tetragonal NaYBi$_6$ (P4/mmm, no. 123), uniaxial [001] strain of +0.75% | DFT (LDA) | D(E) averaged from about 0.2 eV below to about 0.2 eV above E$_F$: 0.470 states/eV per atom | strain energy per atom: 0.054 meV atom⁻¹ | longitudinal stress in uniaxial tension (+) or compression (−): 0.171 GPa
trigonal ScGe$_2$SbSe$_5$ (P3m1, no. 156) | rev-vdW-DF2 | heat of formation: -0.67 eV per atom
monoclinic HfSi$_3$O$_8$ (C2, no. 5) | DFT-HSE06 | theoretical lowest direct band-gap energy E$_{dir}$: 6.778 eV
tetragonal BaSrZr$_2$O$_6$ (I$\bar{4}$2m, no. 121) | DFT-PBEsol | cell volume per atom: 14.2 Å3/atom
orthorhombic LaF$_3$ (Pnma, no. 62), uniaxial [100] strain of +1% | DFT-PBE | largest La–ligand distance in the first coordination shell: 2.538 Å | average Poisson strain: -0.417 %
monoclinic FeNbTe$_3$ (P2$_1$/m, no. 11), ferromagnetic order | r²SCAN+rVV10 | net magnetic moment μ: 0.41 Bohr magnetons per atom
trigonal S (P3$_1$21, no. 152) | DFT (LDA) | bulk modulus: 23 GPa [measured: S (amorphous, glassy): bulk modulus 7.9 GPa (273 K)]
La (Im-3m) | SevenNet-l3i5 (machine-learned potential) | cell volume per atom: 37.5 Å3/atom [measured: La (Fm-3m): volume 37.30 Å³/atom (diffraction)]
tetragonal MnO$_2$ (P4$_2$nm, no. 102) | PET-OMat-S+D3(BJ) (machine-learned potential) | cell volume per atom: 9.6 Å3/atom [measured: MnO2 (P42/mnm): volume 9.25 Å³/atom (diffraction)]
orthorhombic ordered LaMg$_{1.5}$Cd$_{2.5}$ (Amm2, no. 38) | DFT-r2SCAN | heat of formation: -0.22 eV per atom
Ba2ZrPbO6 (Fm-3m) | DFT-PBE | Hill-averaged Poisson ratio: 0.255 | longitudinal wave speed c$_L$ in a polycrystal: 5.648 km s⁻¹ | isotropic aggregate V$_S$: 3.239 km s⁻¹ | θ$_D$ from elastic constants: 427.3 K
hexagonal Mg$_3$BiPAs$_2$ (P$\bar{6}$m2, no. 187), under 0.5 GPa pressure | DFT-PBEsol | frequency of the lowest Γ-point optical mode (negative values denote imaginary frequencies): -28.15 cm-1
monoclinic Ba$_4$InNbO$_8$ (C2/m, no. 12) | MACE-MPA-0 (machine-learned potential) | heat of formation: -2.70 eV per atom
tetragonal BiScO$_3$ (P4mm, no. 99), under 16 GPa pressure | DFT-PBEsol | lattice constant a: 3.794 Å | unit-cell edge length c: 4.293 Å | theoretical density: 8.112 g cm⁻³ | average nearest-neighbour interatomic distance: 2.021 Å | smallest first-neighbour distance of scandium: 1.915 Å | largest Sc–ligand distance in the first coordination shell: 1.981 Å
hcp Y (P6$_3$/mmc, no. 194), uniaxial ε_[11$\bar{2}$0] = +1.5%, ε$_⊥$ = 0 | DFT-PBEsol | frequency of the lowest Γ-point optical mode (negative values denote imaginary frequencies): 90.78 cm-1
orthorhombic ordered Cd$_{0.25}$Zn$_{0.75}$O (Amm2, no. 38) | PBE+D4 | directional harmonic mean hole mass ⟨1/m$_h$*⟩⁻¹: 0.241 m_e